First-principles data

ReON (R3m) was studied in GGA-PBE, where its density equals 9.16 g/cc, its energy above the convex hull of competing phases equals 240 meV atom⁻¹, its cohesive energy of the solid equals 5.93 eV/atom and its D(EF) equals 0.05 per eV per atom.
Sr6Au2Pb (Immm) was studied in r2SCAN meta-GGA, where its magnetic moment equals 0.00 μB/atom.
LuVGe (P4/nmm) was studied in r2SCAN meta-GGA, where its density equals 9.05 g/cc, its energy above the convex hull of competing phases equals 24 meV atom⁻¹, its cohesive energy of the solid equals 4.94 eV/atom and its D(EF) equals 0.43 per eV per atom.
Within r2SCAN meta-GGA, CsLaMgTe2S (Cmcm) is found to have a cell volume per atom of 36.8 Å3/atom.
CsAu3TiS4 (P-43m) was studied in r2SCAN+rVV10, where its theoretical energy band gap equals 0.23 eV.
Gd2AsTe (I41/amd) was studied in r2SCAN meta-GGA, where its modulus of rigidity equals 42 GPa and its Young's modulus equals 106 GPa.
Li2FeCrO4 (R-3m) was studied in r2SCAN+U, where its maximum local magnetic moment equals 3.99 μB, its magnetization equals 0.00 T and its energy gain of the FM state over the most stable alternative spin configuration equals -3 meV per magnetic atom.
Gd2TiPt5Se (I4/mmm) was studied in r2SCAN meta-GGA, where its density equals 13.85 g/cc, its energy above the convex hull of competing phases equals 10 meV atom⁻¹, its cohesive energy of the solid equals 6.10 eV/atom and its D(EF) equals 0.41 per eV per atom.
Within r2SCAN meta-GGA, GdOsSi (P4/nmm) is found to have a density of 10.51 g/cc, a cohesive energy of the solid of 6.31 eV/atom and a D(EF) of 0.55 per eV per atom.
Within the Bethe-Salpeter equation (on r2SCAN's bands), K2TaNbO6 (R3m) is found to have a BSE-calculated electron–hole binding energy of the lowest-lying spin-singlet exciton of 0.465 eV, a splitting between the lowest singlet and the first non-dark singlet of 55 meV and a ΔEST of 81.2 meV.
Within r2SCAN meta-GGA, Li3AgC4 (R32) is found to have a ΔEf of 0.23 eV/atom.
Na3NbS4 (P-43m) was studied in r2SCAN meta-GGA, where its density equals 1.47 g/cc, its energy above the convex hull of competing phases equals 72 meV atom⁻¹ and its cohesive energy of the solid equals 3.94 eV/atom.
Within GGA-PBE, Y5Sc2B13 (Pm) is found to have a magnetic moment of 0.00 μB/atom.
ScMoC2 (P63/mmc) was studied in r2SCAN meta-GGA, where its ΔEf equals -0.46 eV/atom.
Ce4NiSb4 (Immm) was studied in r2SCAN meta-GGA, where its maximum local magnetic moment equals 1.04 μB, its magnetization equals 0.17 T, its Fermi-level spin polarization magnitude equals 80 % and its energy gain of the FM state over the most stable alternative spin configuration equals -1 meV per magnetic atom.
lithium orthomolybdate (Li2MoO4) (I4/mmm) was studied in r2SCAN meta-GGA, where its density equals 2.46 g/cc, its energy above the convex hull of competing phases equals 162 meV atom⁻¹ and its cohesive energy of the solid equals 5.04 eV/atom. When Li2MoO4 (R-3) is measured, the density is 3.03 g/cm³ (single crystal).
NaCuSc2S4 (Cmcm) was studied in r2SCAN+rVV10, where its cell volume per atom equals 18.7 Å3/atom.
Within r2SCAN+rVV10, NaAuO2 (Cmcm) is found to have a bulk modulus K of 56 GPa.
Within r2SCAN meta-GGA, Hf3Ni4Ge4 (Immm) is found to have a ΔEf of -0.69 eV/atom.
Within r2SCAN meta-GGA, KAgF4 (I4/mcm) is found to have a cell volume per atom of 16.4 Å3/atom. When it is measured, the volume is 16.46 Å³/atom (diffraction).
Within HSE06 hybrid DFT, MgPtF6 (R-3) is found to have a theoretical energy band gap of 4.71 eV.
Ag5Zn2Fe3O10 (C2/m) was studied in PBE+U, where its cell volume per atom equals 12.8 Å3/atom.
Within r2SCAN0, Li2BeF4 (R-3) is found to have a cell volume per atom of 10.5 Å3/atom. When it is measured, the volume is 10.82 Å³/atom (diffraction).
Within r2SCAN+U, KCo2O4 (P21/m) is found to have a cell volume per atom of 12.3 Å3/atom.
Sr2MnTiO6 (Fm-3m) was studied in GGA-PBE, where its density equals 5.34 g/cc, its energy above the convex hull of competing phases equals 2 meV atom⁻¹ and its cohesive energy of the solid equals 5.84 eV/atom.
Re3Ni3B2P (P-62m) was studied in r2SCAN meta-GGA, where its cell volume per atom equals 10.6 Å3/atom.
Li5In (C2/m) was studied in r2SCAN meta-GGA, where its cell volume per atom equals 18.5 Å3/atom.
SrMnP2 (P21/m) was studied in r2SCAN meta-GGA, where its maximum local magnetic moment equals 3.70 μB, its magnetization equals 0.00 T and its energy gain of the FM state over the most stable alternative spin configuration equals -527.7 meV per magnetic atom.
Within r2SCAN meta-GGA, CsW8O24 (P-4m2) is found to have a density of 6.09 g/cc, a cohesive energy of the solid of 6.31 eV/atom and a D(EF) of 0.247 per eV per atom.
Ba5GeO3 (Cmcm) was studied in r2SCAN meta-GGA, where its density equals 5.61 g/cc, its energy above the convex hull of competing phases equals 117 meV atom⁻¹, its cohesive energy of the solid equals 4.46 eV/atom and its D(EF) equals 0.24 per eV per atom.
Zr5Bi3 (C2/c) was studied in GGA-PBE, where its density equals 9.37 g/cc, its energy above the convex hull of competing phases equals 19 meV atom⁻¹, its cohesive energy of the solid equals 5.16 eV/atom and its D(EF) equals 0.71 per eV per atom.
Mn2CoNi (Fm-3m) was studied in r2SCAN meta-GGA, where its maximum local magnetic moment equals 3.42 μB, its magnetization equals 2.20 T, its Fermi-level spin polarization magnitude equals 74 % and its energy gain of the FM state over the most stable alternative spin configuration equals 164.8 meV per magnetic atom.